| Compound | Symmetry | System | Method | Remark | Result | experiment |
|---|---|---|---|---|---|---|
| monoclinic NbAs$_2$ | C2/m | iron incorporated on the arsenic sublattice (Fe$_{\mathrm{As}}$) (8-fold site), 1 in every 24 substituted | r²SCAN0 | doubtful | computed maximum gap around the Fermi energy 0.660 eV; computed HOMO-LUMO gap 0.660 eV | undoped NbAs2 (C2/m): band gap = 0 eV (a metal, no gap) |
| MgCu2SiS2Se2 | Fmm2 | Ga substituting for Si, 1 in 4 | hybrid DFT (HSE06) | doubtful: the run may have ended in a false, metastable or unconverged electronic or spin state | computed maximum gap around the Fermi energy 2.154 eV | - |
| ilmenite-type MgGeO$_3$ | - | tungsten incorporated on the magnesium sublattice (W$_{\mathrm{Mg}}$), 1 in every 8 substituted | hybrid DFT (HSE06) | doubtful: the moment doesn't fit the electron count, so bands are partly filled on this k-mesh | computed maximum gap around the Fermi energy 3.771 eV; computed HOMO-LUMO gap 0.000 eV; total spin magnetic moment of the cell 2.25 μ_B; maximum site-projected spin moment 2.063 μ_B | undoped MgGeO3 (Pbca): optical gap = 5.68 eV (polycrystal, 295 K, diffuse reflectance) |
| orthorhombic CuGeO$_3$ | Pmma | chromium incorporated on the germanium sublattice (Cr$_{\mathrm{Ge}}$), 1 in every 6 substituted | HSE12s | not the ground state | computed maximum gap around the Fermi energy 3.468 eV; computed HOMO-LUMO gap 3.468 eV; total spin magnetic moment of the cell 8 μ_B; maximum site-projected spin moment 1.725 μ_B | undoped CuGeO3 (orthorhombic chain germanate, Pmma): band gap = 3.5 eV (optical absorption) |